DFT results

At the HSE06 hybrid DFT level, In$_{4}$LiY$_{5}$ (P4/mmm) (at 4 GPa) shows a computed band gap of 0.00 eV.

At the r2SCAN meta-GGA level, Ba$_{2}$CaNbO$_{6}$ (C2/m) shows a computed band gap of 0.00 eV.

At the BEEF-vdW level, Ba$_{2}$HgNPt (P4/mmm) shows a computed band gap of 0.00 eV.

At the HSE06 hybrid DFT level, LiNbN2 (R-3m) shows a computed band gap of 1.97 eV.

According to HSE06 hybrid DFT, AgFPbTe (P4/nmm) has a computed band gap of 1.42 eV.

At the HISS level, CuGa$_{2}$PSe$_{2}$ (I$\bar{4}$m2) (on the lattice of CuIn2PSe2) shows a computed band gap of 0.97 eV.

At the MS2 level, Al$_{2}$CZn (R$\bar{3}$m) shows a computed band gap of 0.00 eV.

According to HSE06 hybrid DFT, Ba$_{2}$CoNZn (P4/mmm) has a computed band gap of 0.00 eV.

At the HSE06 hybrid DFT level, NbAlMo6 (P4/mmm) shows a computed band gap of 0.00 eV.

According to DFT (PBEsol), AlFeOsTi (F$\bar{4}$3m) (+1.2% biaxial strain in the (001) plane) has a computed band gap of 0.00 eV.

At the HSE06+D3 level, TiSnPtS6 (R3) (-1% biaxial strain in the (0001) plane) shows a computed band gap of 1.69 eV.

As measured, GaInS3 (P61) has a band gap of 2.73 eV (imaging spectroscopic ellipsometry). At the PBEsol+D3(BJ) level, GaInS$_{3}$ (P6$_{1}$) shows a computed band gap of 2.07 eV.

At the HSE06 hybrid DFT level, Hg$_{2}$SbZr (I$\bar{4}$m2) (-2.4% biaxial strain in the (001) plane, other dimensions held) shows a computed band gap of 0.00 eV.

According to HSE06+D3, C5FeO5 (C2/c) has a computed band gap of 4.90 eV.

When SiO2 (P42/mnm) is measured, the optical gap is 8.75 eV (single crystal, 290 K, optical absorption threshold). According to HSE06 hybrid DFT, stishovite (SiO2) (P42/mnm) has a computed band gap of 7.78 eV.

According to HSE12, LaRu2Zn2C (P4/mmm) has a computed band gap of 0.00 eV.